Q: What does hybrid DFT (HSE06) give for phenakite-type Be2GeO4?
A: The calculated band gap is 6.25 eV.

Task: estimate the hybrid DFT (HSE06) result for β-LiAsSe2.
Answer: calculated band gap 1.13 eV
Experiment gives it a band gap of 1.11 eV (powder).

Task: estimate the DFT (r2SCAN) result for In4SiP [P-3m1].
Answer: calculated band gap 0.00 eV

Task: estimate the GW (G0W0@r2SCAN) result for antifluorite Ca2Si (start: r²SCAN).
Answer: calculated band gap 1.27 eV
In experiments on Ca2Si (Pnma), the band gap is 0.9 eV (298 K, from conductivity slope or optical absorption edge, not stated which).

Q: What does r2SCAN+rVV10 give for fluorite ThO2?
A: The calculated band gap is 4.88 eV.
When it is measured, the band gap is 5.4 eV (fluorite (cubic), single crystal, spectroscopic ellipsometry).

Task: estimate the DFT (r2SCAN) result for RaBaPt2 [Amm2].
Answer: calculated band gap 0.00 eV

Task: estimate the r2SCAN+rVV10 result for Rb4P21I [Cmcm].
Answer: calculated band gap 1.37 eV

Q: What does hybrid DFT (HSE06) give for Ba(N3)2 [I422]?
A: The calculated band gap is 5.24 eV.

Q: What does DFT (r2SCAN) give for Nb5Ga13 [Cmmm]?
A: The calculated band gap is 0.00 eV.

Q: What does DD-r2SCANH with spin-orbit coupling give for K2PdH4 [I4/mmm]?
A: The calculated band gap is 5.67 eV.

Task: estimate the DD-r2SCANH with spin-orbit coupling result for Cd(OH)Br [P63mc].
Answer: calculated band gap 3.82 eV

Task: estimate the hybrid DFT (HSE06) result for NOF3 [Pnma].
Answer: calculated band gap 7.65 eV

Task: estimate the DD-RSH-CAM with spin-orbit coupling result for InSiHS [P21/m].
Answer: calculated band gap 1.66 eV

Q: What does DFT (r2SCAN) give for BiHfOF5 [P21/m]?
A: The calculated band gap is 4.69 eV.

Task: estimate the DFT (r2SCAN) result for Zn2ScSbO6 [R3].
Answer: calculated band gap 3.35 eV

Q: What does hybrid DFT (HSE06) give for Cs2Ag3I7 [Pm]?
A: The calculated band gap is 1.45 eV.

Task: estimate the G0W0 with spin-orbit coupling result for PbTiGeO5 [P1].
Answer: calculated band gap 4.13 eV

Task: estimate the r2SCAN+rVV10 result for NaBiCu2Cl6 [R-3].
Answer: calculated band gap 2.24 eV

Q: What does PBE0 give for Mg2ZnTeO6 [P1]?
A: The calculated band gap is 5.24 eV.

Task: estimate the DFT (r2SCAN) result for SrCaTi2O6 [Pmc21].
Answer: calculated band gap 2.75 eV

Task: estimate the DFT (r2SCAN) result for NaHS [R3m].
Answer: calculated band gap 3.91 eV

Task: estimate the DFT (PBE) result for HgTh2N2 [I4/mmm].
Answer: calculated band gap 0.00 eV

Q: What does DFT (r2SCAN) give for VReO6 [P4mm]?
A: The calculated band gap is 0.00 eV.

Q: What does DFT (PBE) give for Ba4CdGe6 [P-6m2]?
A: The calculated band gap is 0.00 eV.

Task: estimate the DFT (r2SCAN) result for LuYSnC [P63mc].
Answer: calculated band gap 0.00 eV

Q: What does DD-r2SCANH with spin-orbit coupling give for CsAg2PS4 [C2/c]?
A: The calculated band gap is 3.30 eV.

Task: estimate the hybrid DFT (HSE06) result for LiHgB3O6 [C2/m].
Answer: calculated band gap 4.67 eV

Q: What does hybrid DFT (HSE06) give for AgYTe2 [P3m1]?
A: The calculated band gap is 1.72 eV.

Q: What does hybrid DFT (HSE06) give for Nb2Se3Cl4 [P1]?
A: The calculated band gap is 2.14 eV.

Q: What does r2SCAN+rVV10 give for Na2SnO2 [P21/c]?
A: The calculated band gap is 1.86 eV.

Q: What does DFT (r2SCAN) give for Mg2RhB6 [Pmma]?
A: The calculated band gap is 0.00 eV.

Q: What does hybrid DFT (HSE06) give for FeGeSe2 [Pmn21]?
A: The calculated band gap is 1.09 eV.